Computed values

## Pt6TiSi2 (platinum titanium silicide) [#174], biaxial ε_∥ = -1%, (0001) plane
DFT-PBEsol results
cell volume per atom: 15 Å³ per atom

## BiTaSe4 (bismuth tantalum selenide) [#141]
DFT-PBE results
calculated bandgap energy: 2.5 eV

## AuScF4 (gold scandium fluoride) [#166]
DFT-PBE results
theoretical density: 6.264 g/cm^3
mean distance to the closest neighbouring atom: 2.187 angstrom
unit cell dimension a: 3.771 angstrom
unit-cell edge length c: 20.52 angstrom
average distance from the Au site to its 8 nearest neighbors: 2.680 angstrom

## Ag3In2CoO6 (silver indium cobalt oxide) [#12]
PET-OMAD-S (machine-learned potential) results
wavenumber of the lowest-lying optical phonon at the Brillouin zone centre (negative if imaginary): 50.94 cm^-1

## Ga2 In2 S1 Se3, free-standing 2D crystal
DFT-PBE results
remark: doubtful
conduction band minimum below the vacuum level: 4.6 eV

## intermetallic AgCu3Ni2Sn2 [#25]
PET-OMat-S (machine-learned potential) results
G_H: 31.01 GPa
Hill-averaged Young's modulus: 85.42 GPa
Voigt-Reuss-Hill Poisson ratio ν_VRH: 0.377
aggregate compressional wave velocity V_P: 4.126 km s⁻¹
aggregate shear-wave velocity V_S: 1.832 km s⁻¹
Debye temperature (elastic): 251.4 K

## intermetallic FeNi [#166]
DFT-PBE results
magnetic moment: 1.6 μB/atom
observed: Fe0.5Ni0.5 (alloy, Fm-3m): saturation moment per atom = 1.65 μB (magnetisation)

## Na4 Ni1 O6 Te1 [#2]
PBE+U results
magnetic moment: 0.2 μB/atom

## GeSi3 [P2/m], +0.5% uniaxial strain along [100]
Tersoff (force field) results
wavenumber of the lowest-lying optical phonon at the Brillouin zone centre (negative if imaginary): 132.7 cm^-1

## gallium phosphide (GaP) [#187]
GFN1-xTB (tight binding) results
total energy with respect to the R-3m structure: 348.7 meV/atom

## Al3AsSb2 [P3m1]
r²SCAN+D3(BJ)-ATM results
formation enthalpy: -0.3 eV/atom

## Pb3HfTi2O9 (lead hafnium titanium oxide) [#35]
DFT-r2SCAN results
remark: doubtful: it includes the strain energy of another functional's geometry
formation enthalpy: -2.7 eV/atom

## yttrium niobate (YNbO4) [#4], +2.25% axial strain in the [001] direction
DFT-r2SCAN results
m_e*: 1.89 m₀

## Ba2TiPbO6 (barium titanium lead oxide) [#123]
MACE-MPA-0+D3(BJ) (machine-learned potential) results
bulk modulus: 139 GPa

## inverse perovskite Ca3PbO, +2% strain along the [110] axis, no transverse cell relaxation
DFT-r2SCAN results
mean distance to the closest neighbouring atom: 2.633 angstrom
shortest O–neighbor distance in the first coordination shell: 2.423 angstrom
first-shell O bond distance (max.): 2.447 angstrom

## intermetallic La2Ag4TlCd [#123], shear strain of +3.6% between the [001] and [110] directions
DFT-r2SCAN results
N(E) within ~0.2 eV of E_F: 0.639 states/eV per atom
energy difference ΔE with respect to the unstrained lattice: 1.388 meV/atom
σ_shear: 0.468 GPa

## WMoN2 (tungsten molybdenum nitride) [#38]
DFT-PBE results
formation enthalpy: -0.2 eV/atom

## rock-salt barium sulfide, pressure: 1 GPa
DFT-PBE results
calculated minimum direct energy gap: 2.304 eV
observed: BaS (NaCl structure, Fm-3m) at ambient pressure: smallest direct gap = 3.94 eV (2 K, at X)

## rock-salt MgSe [Fm-3m]
GW (G₀W₀@PBE) results
calculated minimum direct energy gap: 3.699 eV
observed: MgSe (zinc blende, F-43m): band gap = 4.05 eV (300 K)

## greenockite (cadmium sulfide), biaxial ε_∥ = +1.5%, (0001) plane
DFT-PBE results
remark: without LO-TO splitting
highest Γ-point phonon frequency: 275 cm^-1
observed: CdS (F-43m): highest zone-centre phonon = 246 cm⁻¹ (film, 4.1 nm, 100 K, in situ resonant Raman)

## TiWAl6 [C2/m], -1.5% uniaxial strain along [010]
DFT-PBEsol results
cell volume per atom: 15 Å³ per atom

## AuI [P63mc]
DFT (LDA) results
remark: without LO-TO splitting
highest Γ-point phonon frequency: 137 cm^-1

## Ba2CeMoS6 (barium cerium molybdenum sulfide) [#123]
DFT-PBEsol results
cell volume per atom: 25 Å³ per atom

## Pb1 S1 Te1 Zn1 [#123], pressure: 1 GPa
LDA+SOC results
N(E) within ~0.2 eV of E_F: 0.366 states/eV per atom
mean Fermi speed: 5.288 10⁵ m/s

## AlB2-type hafnium diboride
DFT-PBEsol results
elastic stiffness coefficient c33: 480.3 GPa
elastic stiffness coefficient c44: 278.8 GPa
Voigt-Reuss-Hill Poisson ratio ν_VRH: 0.129
aggregate compressional wave velocity V_P: 7.307 km s⁻¹
aggregate shear-wave velocity V_S: 4.768 km s⁻¹
Debye temperature (elastic): 728.4 K
observed: Poisson's ratio = 0.12 (polycrystal), Debye temperature = 499 K (calorimetric, low-temperature heat capacity)

## TaWMo2Si8 [Cmm2]
DFT-PBEsol results
cell volume per atom: 14 Å³ per atom

## hcp ruthenium
DFT-r2SCAN results
remark: doubtful
mean Fermi speed: 6.870 10⁵ m/s

## Li2Mn2CoO8 [C2/m], +1% biaxial strain in the (001) plane
MACE-MPA-0 (machine-learned potential) results
energy difference ΔE with respect to the unstrained lattice: 1.490 meV/atom
mean in-plane stress (negative in compression): 2.263 GPa

## Sc2F3Cl3 [P-6m2], on the lattice of Lu2F3Cl3
BLYP results
m_e*: 1.62 m₀

## SrPbSe2 [R-3m], on the lattice of CaPbSe2
MACE-MPA-0 (machine-learned potential) results
wavenumber of the lowest-lying optical phonon at the Brillouin zone centre (negative if imaginary): 61.89 cm^-1

## CoPdGe2 [Pmn21]
PW91 results
cell volume per atom: 15 Å³ per atom

## PrLaCo4P4 [P4/mmm]
DFT-PBE results
unit cell dimension a: 3.810 angstrom
unit-cell edge length c: 10.87 angstrom